Computed values

Li2TaNbO6 [R-3] by revTPSS → electron effective mass 0.63 m_0
Al2NP [No. 156], uniaxial strain ε = -2.4% along [1-100] by PBE → strain energy Es 4.075 meV atom⁻¹, stress along the uniaxial loading direction (positive for tension) -3.397 GPa
NbHfO4 [No. 59] by PBE → lowest zone-centre optic mode frequency (negative when imaginary) -314.8 cm⁻¹
VNbN2 [No. 187] by MACE-MPA-0 (machine-learned potential) → average volume per atom 10 Å³/atom
Ti2EuSrO6 [No. 225] by WC → Fermi-level density of states 0.352 states/eV per atom, spin polarization near EF 62.39 %, largest local spin magnetic moment μ_spin 6.568 Bohr magnetons
cassiterite (SnO2) by HSE06 → calculated electronic band gap 2.7 eV; vs lab value: band gap = 3.5 eV (n-type electrode)
antifluorite PtK2Cl6 by PBE → calculated minimum vertical band gap 1.804 eV
Zn2AgAuLi2 [No. 187] by SevenNet-l3i5 (machine-learned potential) → ΔEf -0.3 eV per atom
TaK2SbO6 [No. 123], +3% axial strain along [110] at fixed cross-section by rSCAN → calculated electronic band gap 0.9 eV
PtAu [P-6m2] by PET-MAD-S 1.6 (machine-learned potential) → Debye temperature from elastic constants 171.2 K
Zr3SnO8 [No. 38], fixed CeZr3O8 cell by rev-vdW-DF2 → electron effective mass 0.62 m_0
TiS3 [P21/m] by PBE+D3(BJ) → average volume per atom 18 Å³/atom; vs lab value: volume = 18.12 Å³/atom (293 K, diffraction)
Ti2CSn MAX phase [No. 194], sheared by +4.5% between the [0001] and [1-100] axes by PW91 → DOS within ~0.2 eV of EF 0.480 states/eV per atom
ordered Ga0.5Al0.5Ru [No. 225] by r²SCAN → ΔEf -0.5 eV per atom
chalcopyrite GaCuSe2 by LDA → average volume per atom 21 Å³/atom; vs lab value: volume = 21.76 Å³/atom (293 K, diffraction)
Zn2Pt [No. 225] by MACE-MPA-0 (machine-learned potential) → polycrystalline longitudinal sound velocity 3.411 km s⁻¹, isotropic aggregate VS 1.145 km s⁻¹, Debye temperature from elastic constants 148.9 K